Compound	Space group	Case	Theory	Remark	Result	measured
PtZnF4	I-4	-	vdW-DF3-opt1	doubtful: the gap is so narrow that the bands may be crossed or inverted	theoretical min. direct gap 0.591 eV	-
SiSSe	#12	pressure: 2 GPa	HSE06+D3	-	theoretical min. direct gap 3.584 eV	-
GaInS<sub>2</sub>Se	#8	biaxial ε<sub>∥</sub> = +1.5%, (001) plane	HSE06	-	theoretical min. direct gap 1.464 eV; strain energy per atom 2.224 meV atom⁻¹; direction-averaged in-plane stress σ<sub>ip</sub> (positive for tension) 0.904 GPa	-
SiGe	#166	-	B1WC	-	theoretical min. direct gap 1.293 eV	-
TlZnCsF<sub>4</sub>	#107	-	HSE06	-	theoretical min. direct gap 5.709 eV	-
α-Si<sub>3</sub>N<sub>4</sub>	#159	+6.75% shear deformation between [0001] and [11-20]	CAM-B3LYP	-	theoretical min. direct gap 9.339 eV	unstrained Si3N4 (P31c): optical gap = 5.6 eV (powder, diffuse reflectance edge)
Li2TeO3	P321	-	DD-r2SCANH	-	theoretical min. direct gap 5.734 eV	-
Ti3Pt3Ge2Si	P3m1	-	DD-RSH-CAM	-	theoretical min. direct gap 1.987 eV	-
Al<sub>2</sub>InSc<sub>2</sub>N<sub>5</sub>	#166	-	r2SCAN0	-	theoretical min. direct gap 3.889 eV	-
TiSiO<sub>4</sub>	#82	-	WC	-	theoretical min. direct gap 4.292 eV	-
rutile CrO2	P42/mnm	-	HSE06	not the ground state; doubtful	theoretical min. direct gap 1.358 eV	-
MgNaSb	#129	-	HSE06	-	theoretical min. direct gap 1.734 eV	-
Pb<sub>2</sub>SeTe	#166	-	HSE06	-	theoretical min. direct gap 0.894 eV	PbSe0.5Te0.5 (alloy, Fm-3m): band gap = 0.3 eV (300 K, optical gap)
BiBaO<sub>2</sub>Br	#107	same cell size and shape as BaBiO<sub>2</sub>I	GW (G0W0@r2SCAN)	-	theoretical min. direct gap 3.453 eV	-
Cd<sub>3</sub>BeS<sub>2</sub>Se<sub>2</sub>	#160	+1% equibiaxial strain in (10-10), other strain components zero	r2SCAN+rVV10	-	theoretical min. direct gap 1.227 eV	-
PbSrSe<sub>2</sub>	#166	same cell size and shape as CaPbSe<sub>2</sub>	r2SCAN	-	theoretical min. direct gap 1.880 eV	-